{"formula": "wurtzite GaN", "sg": "P63mc", "xc": "PBEsol", "elastic stiffness c33 [GPa]": 382.9, "elastic stiffness c44 [GPa]": 92.21, "Voigt-Reuss-Hill Poisson ratio ν_VRH": 0.259, "empirically estimated Vickers hardness [GPa]": 16.34, "isotropic aggregate V_P [km s⁻¹]": 7.375, "transverse elastic wave velocity in the polycrystal [km s⁻¹]": 4.205, "experiment": "C33 398 GPa (wurtzite), C44 105 GPa (wurtzite, single crystal, bulk), Poisson's ratio 0.18 (single crystal, 298 K), microindentation hardness 12 GPa (300 K), longitudinal speed of sound 8 km/s (wurtzite), transverse speed of sound 4.444 km/s (single crystal, average of measured single-crystal elastic constants)"}
{"formula": "GaAlP2", "sg": "P3m1", "case": "on the lattice of GaAlAs2", "xc": "PBEsol", "elastic stiffness c33 [GPa]": 126.8, "elastic stiffness c44 [GPa]": 37.70}
{"formula": "MgZn3S4", "sg": "P3m1", "case": "on the lattice of CdZn3S4", "xc": "PBEsol", "elastic stiffness c33 [GPa]": 125.9, "elastic stiffness c44 [GPa]": 22.33}
{"formula": "beta-InSe", "sg": "P63/mmc", "xc": "LDA", "elastic stiffness c33 [GPa]": 36.68, "elastic stiffness c44 [GPa]": 8.00, "Voigt-Reuss-Hill Poisson ratio ν_VRH": 0.284}
{"formula": "Cu2GaAlO4", "sg": "P-3m1", "case": "on the lattice of Cu2InAlO4", "xc": "PBE", "elastic stiffness c33 [GPa]": 330.9, "elastic stiffness c44 [GPa]": 39.49, "Voigt-Reuss-Hill Poisson ratio ν_VRH": 0.262, "isotropic aggregate V_P [km s⁻¹]": 5.791, "transverse elastic wave velocity in the polycrystal [km s⁻¹]": 3.290, "Debye temperature (elastic) [K]": 472.7}
{"formula": "MgGeN2", "sg": "R3m", "xc": "PBEsol", "elastic stiffness c33 [GPa]": 304.6, "elastic stiffness c44 [GPa]": 52.25, "Voigt-Reuss-Hill Poisson ratio ν_VRH": 0.285, "isotropic aggregate V_P [km s⁻¹]": 7.330, "transverse elastic wave velocity in the polycrystal [km s⁻¹]": 4.021, "Debye temperature (elastic) [K]": 583.5}
{"formula": "CaMg2Bi2", "sg": "P-3m1", "xc": "PBEsol", "elastic stiffness c33 [GPa]": 62.34, "elastic stiffness c44 [GPa]": 26.17, "Voigt-Reuss-Hill Poisson ratio ν_VRH": 0.241, "isotropic aggregate V_P [km s⁻¹]": 3.506, "transverse elastic wave velocity in the polycrystal [km s⁻¹]": 2.049, "Debye temperature (elastic) [K]": 219.0}
{"formula": "KI", "sg": "P63/mmc", "case": "at 1 GPa", "xc": "PBE+D4", "elastic stiffness c33 [GPa]": 28.33, "elastic stiffness c44 [GPa]": 12.56}